Computed values

Zn2InAl3O8 in Cm; SevenNet-l3i5 (machine-learned potential); V/N: 10.8 Å3/atom
WSTe in #6, uniaxial strain ε = -2% along [010]; PBE+D3(BJ); V/N: 21.2 Å3/atom
YInF6 in #123, under biaxial strain of -0.75% in the (110) plane; r²SCAN; V/N: 19.0 Å3/atom
L11 PtCu in R-3m; r²SCAN; V/N: 13.6 Å3/atom
MnGa2S4 in I-4; MACE-MPA-0 (machine-learned potential); V/N: 22.3 Å3/atom [expt.: MnGa2S4 (C2/c): volume = 20.77 Å³/atom (diffraction)]
NaCl-type barium selenide, under biaxial strain of +0.75% in the (001) plane; PBE+D3(BJ); V/N: 36.3 Å3/atom [expt.: unstrained BaSe (Fm-3m): volume = 35.94 Å³/atom (diffraction)]
stannite-type copper cadmium tin selenide; PBEsol; V/N: 24.0 Å3/atom [expt.: volume = 24.26 Å³/atom (diffraction)]
trigonal tellurium in #152, under biaxial strain of +1.5% in the (0001) plane; LDA; V/N: 32.0 Å3/atom [expt.: unstrained Te (P3121): volume = 34.00 Å³/atom (diffraction)]
fcc scandium dihydride; LDA; V/N: 8.5 Å3/atom [expt.: volume = 9.12 Å³/atom (diffraction)]
SrAgSeBr in #129; PBE; V/N: 26.8 Å3/atom
Co2Ni2SiGe3 in #6, uniaxial strain ε = -1% along [010]; LDA; V/N: 12.2 Å3/atom
Sc2CS in P3m1, -2.25% biaxial strain in the (0001) plane; PET-OMat-S (machine-learned potential); V/N: 19.6 Å3/atom
2H-copper indium oxide in #194; PBEsol+U; V/N: 13.7 Å3/atom [expt.: CuInO2 (R-3m): volume = 13.60 Å³/atom (diffraction)]
SiC2 (silicon dicarbide) in #164, under biaxial strain of -1% in the (0001) plane; Tersoff (force field); V/N: 9.3 Å3/atom
RbBaVO3 in Cmce; PBE+U; V/N: 19.5 Å3/atom
LuAlNb2O8 in Cm; r²SCAN; V/N: 13.4 Å3/atom